Calculated properties

Task: estimate the HSE06 result for NaCuFeTeSe (P3m1).
Answer: calculated energy band gap 0.00 eV

Q: What does PBEsol give for Mn$_{2}$SeTe (P3m1) (remark: not the ground state)?
A: The lowest zone-center optical phonon frequency (negative if imaginary) is 37.15 1/cm.

Task: estimate the HSE06 result for ZrTiSi3 (Cmmm).
Answer: atomic volume 16.9 Å^3/atom

Task: estimate the AK13 result for ZnInAsSe (R3m).
Answer: strong-absorption onset (α = 10 μm⁻¹) 2.503 eV, reflectance R at λ = 589 nm 25.77 %, refractive index at 589 nm 3.044, absorption index k at 589 nm 0.222, refractive index at 193 nm 1.677 and absorption index k at 193 nm 1.980

Task: estimate the r²SCAN+D3(BJ) result for CaAl$_{2}$SnO$_{6}$ (P-3m1).
Answer: compression modulus 179 GPa

When CoBiO3 (tetragonal, P4mm) is measured, the ordered moment is 2.93 μB (for Co, 300 K).
Q: What does LDA give for CoBiO$_{3}$ (Pm-3m)?
A: The near-Fermi-level density of states (DOS, window half-width ≈ 0.2 eV) is 0.765 states/eV per atom, the spin polarization near the Fermi level is -79.08 % and the highest spin moment of any atom is 1.399 μB.

Task: estimate the PBEsol result for IO4Sb2Yb (P4/mmm, tetragonal).
Answer: single-crystal elastic constant C44 29.10 GPa, Poisson's ratio from the Hill-averaged bulk and shear moduli 0.255, longitudinal sound velocity v$_{l}$ (polycrystalline) 4.189 km/s, polycrystalline transverse sound velocity 2.402 km/s and Debye temperature (elastic) 314.7 K

Q: What does HSE06 give for ordered Sn0.5Ge0.5Sc2Se4 (R3m, rhombohedral)?
A: The calculated energy band gap is 1.28 eV.

Task: estimate the SCAN result for L10 VRh (at p = 9 GPa).
Answer: near-Fermi-level density of states (DOS, window half-width ≈ 0.2 eV) 0.975 states/eV per atom and ⟨v$_{F}$⟩ 4.735 10⁵ m/s

Q: What does HSE06 give for Pd$_{4}$NiCuSn$_{2}$ (Pmmm)?
A: The lowest zone-center optical phonon frequency (negative if imaginary) is 80.98 1/cm.

Task: estimate the r²SCANh result for monoclinic Pb3SSeTe (C2/m, #12) ((100)-plane biaxial strain: +2.4%).
Answer: calculated energy band gap 0.89 eV

Task: estimate the evGW0@r²SCAN result for Cs$_{3}$H$_{2}$F (Immm).
Answer: strong-absorption onset (α = 10 μm⁻¹) 5.759 eV, reflectance R at λ = 589 nm 4.914 %, refractive index at 589 nm 1.570, absorption index k at 589 nm 0.000, refractive index at 193 nm 1.889 and absorption index k at 193 nm 0.292

Q: What does PBEsol+D3 give for C$_{12}$H$_{14}$N$_{4}$O$_{6}$Zn (P-1)?
A: The average electron effective mass is 1.84 m_0.

Q: What does HSE06 give for Hf$_{2}$CoIn (P4/mmm) (AFM, alternating (110) planes)?
A: The net magnetization is 0.00 Bohr magnetons per atom.

In the lab, CdTe (wurtzite, P63mc) shows a band gap of 1.53 eV (nanostructure, micro-photoluminescence).
Q: What does LDA give for hexagonal CdTe (strained +2.4% in shear between [11-20] and [1-100])?
A: The calculated minimum direct band gap is 0.387 eV.

Task: estimate the PBEsol result for FeRh$_{2}$In (P4/mmm).
Answer: magnetocrystalline anisotropy energy density (positive for an easy axis) -1.717 MJ/m³, orbital magnetic moment of the most magnetic element 0.052 μB and Poisson's ratio from the Hill-averaged bulk and shear moduli 0.393

Task: estimate the PET-OMat-S (machine-learned potential) result for Sn$_{2}$PbBi$_{2}$ (I4/mmm).
Answer: lowest zone-center optical phonon frequency (negative if imaginary) -59.43 1/cm

When Ni3Se4 (C2/m) is measured, the volume is 16.79 Å³/atom (diffraction).
Q: What does HSE12s give for wilkmanite (Ni$_{3}$Se$_{4}$) (C2/m)?
A: The atomic volume is 16.7 Å^3/atom.

Task: estimate the r²SCAN-L result for Rh$_{5}$Au (P4/mmm) (same cell size and shape as Rh$_{5}$Ni).
Answer: near-Fermi-level density of states (DOS, window half-width ≈ 0.2 eV) 1.199 states/eV per atom

Task: estimate the TASK result for ZnHgSSe (P3m1) (biaxial ε$_{∥}$ = -4.5%, (10-10) plane).
Answer: m$_{h}$* (harmonic average over directions) 0.349 m_0

Q: What does HSEsol give for C$_{8}$H$_{6}$N$_{2}$O$_{2}$S$_{4}$ (P-1) (at p = 3 GPa)?
A: The average electron effective mass is 0.68 m_0.

Task: estimate the r²SCAN result for LaYScGaC (Pmmm) (biaxial ε$_{∥}$ = -1.6%, (001) plane).
Answer: distance from scandium to the furthest atom in its first coordination sphere 2.234 Å and out-of-plane strain normal to (001) 0.953 %

Task: estimate the OFR2 result for VS$_{2}$ (Pa-3) (remark: doubtful: it includes the strain energy of another functional's geometry).
Answer: ΔE vs. 1T structure 171.8 meV atom⁻¹

Task: estimate the PET-OMat-S (machine-learned potential) result for MgSn$_{3}$N$_{4}$ (Pm-3m).
Answer: lowest zone-center optical phonon frequency (negative if imaginary) 96.89 1/cm

Task: estimate the PBEsol result for CoRu$_{2}$Ni$_{2}$ (I4mm) (remark: doubtful).
Answer: net magnetization 0.24 Bohr magnetons per atom

Q: What does PET-OMAD-S (machine-learned potential) give for InCuTiCl$_{6}$ (P312) (biaxial ε$_{∥}$ = +1.5%, (0001) plane)?
A: The E$_{strain}$ is 1.316 meV atom⁻¹ and the direction-averaged in-plane stress σ$_{ip}$ (positive for tension) is 0.566 GPa.

Task: estimate the PBEsol result for Ag2CoGeSe4 (Pmn21) (spins parallel).
Answer: net magnetization 0.34 Bohr magnetons per atom

Q: What does PET-OMat-S (machine-learned potential) give for K$_{3}$Ag$_{2}$AuAs$_{2}$ (P1)?
A: The compression modulus is 22 GPa.

Q: What does vdW-DF give for KTlO (C2/m)?
A: The m$_{h}$* (harmonic average over directions) is 1.987 m_0.

Task: estimate the PBEsol result for IrCoZn$_{6}$ (Pmm2).
Answer: near-Fermi-level density of states (DOS, window half-width ≈ 0.2 eV) 0.449 states/eV per atom, G$_{VRH}$ 53.18 GPa, E$_{VRH}$ 142.8 GPa, Poisson's ratio from the Hill-averaged bulk and shear moduli 0.343, longitudinal sound velocity v$_{l}$ (polycrystalline) 4.640 km/s and polycrystalline transverse sound velocity 2.270 km/s

Q: What does r²SCAN give for Sc$_{2}$Se (P-3m1)?
A: The near-Fermi-level density of states (DOS, window half-width ≈ 0.2 eV) is 0.939 states/eV per atom.

Q: What does WC give for Rb$_{3}$CrTe$_{4}$ (I-43m)?
A: The near-Fermi-level density of states (DOS, window half-width ≈ 0.2 eV) is 0.572 states/eV per atom, the spin polarization near the Fermi level is 98.39 % and the highest spin moment of any atom is 1.889 μB.